First-principles data

wurtzite CdS (space group P63mc), -1% uniaxial strain along [0001] / DFT (r2SCAN) (remark: without LO-TO splitting) / highest zone-center phonon: 297 cm-1 [measured: CdS (F-43m): highest zone-centre phonon 246 cm⁻¹ (film, 4.1 nm, 100 K, in situ resonant Raman)]
Fe5As (space group Cmmm) / DFT (r2SCAN) (remark: doubtful: it relaxed to a cell whose proportions differ from the given one's by over 8%) / formation energy: 0.0 eV/atom
Sc2AlN3 (space group Cmcm) / DFT (PBEsol) / lowest optical phonon at the zone centre (negative if imaginary): 105.9 cm⁻¹
trigonal KGaAsH (space group P3m1) / GW (G₀W₀@PBE) / calculated smallest direct gap: 1.716 eV
spinel magnesium orthogermanate / DFT (PBEsol) (remark: without LO-TO splitting) / highest zone-center phonon: 743 cm-1 [measured: highest zone-centre phonon 777 cm⁻¹ (powder, Raman)]
trigonal SrZnAsH (space group P3m1) / DFT (LDA) / formation energy: -0.8 eV/atom
cubic Pd2P (space group Fm-3m) / DFT (r2SCAN) (remark: without LO-TO splitting) / highest zone-center phonon: 263 cm-1
rhombohedral Zn2Ga3ScO8 (space group R-3m), on the lattice of Zn2Ga3AlO8 / B1WC / calculated band gap: 4.6 eV
LaYSbO2 (space group I4mm) / SCAN / density of states within about 0.2 eV of the Fermi level: 0.145 states/eV per atom
rock-salt MgSe (space group Fm-3m), +3% biaxial strain in the (110) plane / hybrid DFT (HSE06) / calculated smallest direct gap: 3.027 eV [measured: unstrained MgSe (zincblende, F-43m): band gap 4.0 eV]
monoclinic TlCu3Se2 (space group C2/m) / DFT (r2SCAN) / formation energy: -0.2 eV/atom
monoclinic Cu2HgSnSe3Te (space group Cm) / rVV10 (remark: doubtful: it includes the strain energy of another functional's geometry) / formation energy: -0.2 eV/atom